When BaFe4O7 [P63/m] is calculated with r2SCAN (remark: not the ground state), the unit-cell edge length a is 5.196 Å, the lattice constant c is 13.83 Å, the crystal density is 4.854 g/cm3 and the mean nearest-neighbour distance is 1.983 Å. Experiment gives it a = 5.16, c = 13.811 Å (diffraction).
We ran r2SCAN on tetragonal Fe4 V5 W1 [P4/mmm] (remark: doubtful; without LO-TO splitting) and found that its highest optical phonon frequency at Γ is 312 cm⁻¹.
When trigonal Ca2 Te3 Y1 [P-3m1] is calculated with LDA (remark: doubtful: it includes the strain energy of another functional's geometry), the ΔH_f is -1.58 eV/atom.
We ran PBEsol on Ta2WFe [P4/mmm] (spins ferromagnetic) and found that its N(E) within ~0.4 eV of E_F is 0.725 states/eV per atom, its near-E_F spin polarization is 19.38 % and its largest local spin magnetic moment μ_spin is 0.948 μ_B.
We ran PBEsol on rhombohedral Cd1 Hg2 Mg1 Te4 [R3m] and found that its bulk modulus is 40 GPa.
When cubic Cu3 Ta1 [Fm-3m] is calculated with r2SCAN, the ΔH_f is 0.13 eV/atom.
We ran mTASK on TaZrTi2O8 [P422] and found that its optical reflectivity at a wavelength of 589 nm is 14.70 %, its refractive index at 589 nm is 2.241, its imaginary part of the refractive index at 589 nm is 0.075, its refractive index at 193 nm is 2.847 and its imaginary part of the refractive index at 193 nm is 0.834.
When Co3Al2Se6 [R3] (spins parallel) is calculated with PBEsol, the unit-cell edge length a is 6.531 Å, the lattice constant c is 18.66 Å, the crystal density is 5.093 g/cm3 and the mean nearest-neighbour distance is 2.304 Å.
When tetragonal O1 Sb2 Yb4 [I4/mmm] is calculated with HSE06+BSE, the median of the optical transition energies is 3.456 eV.
When 2H-BaNiO3 [P63/mmc] (-2% biaxial strain in the (0001) plane) is calculated with HSE06, the average electron effective mass is 1.24 mₑ.
We ran PBEsol+DMFT on orthorhombic B1 Co2 Fe1 [Pnma] (+0.5% biaxial strain parallel to (100)) and found that its largest paramagnetic-state d-shell local moment at long times is 1.559 μ_B, its largest instantaneous d-shell magnetic moment is 2.231 μ_B and its quasiparticle mass enhancement is 2.472.
When orthorhombic Au2 Ge1 O3 [Imm2] is calculated with MACE-MPA-0 (machine-learned potential) (remark: without LO-TO splitting), the highest optical phonon frequency at Γ is 644 cm⁻¹.
When In3GaN3Sb [P3m1] (+1.5% uniaxial strain along [0001]) is calculated with rev-vdW-DF2, the N(E) within ~0.2 eV of E_F is 0.223 states/eV per atom, the strain-induced change in total energy is 0.530 meV atom⁻¹ and the uniaxial stress (+ tensile, − compressive) is 0.736 GPa.
We ran PBEsol on trigonal Al3 C2 N1 Ti9 [P-3m1] (-2.4% biaxial strain parallel to (10-10)) and found that its N(E) within ~0.4 eV of E_F is 0.722 states/eV per atom, its strain-induced change in total energy is 16.11 meV atom⁻¹ and its half-trace of the in-plane stress tensor (compression negative) is -7.781 GPa.
We ran HSE06 on tetragonal Na1 O4 Rb2 Sb1 [I-4] and found that its V/N is 20.3 Å³ per atom.
We ran EAM (force field) on tetragonal Fe3 Ni2 [P4/mmm] and found that its V/N is 10.6 Å³ per atom.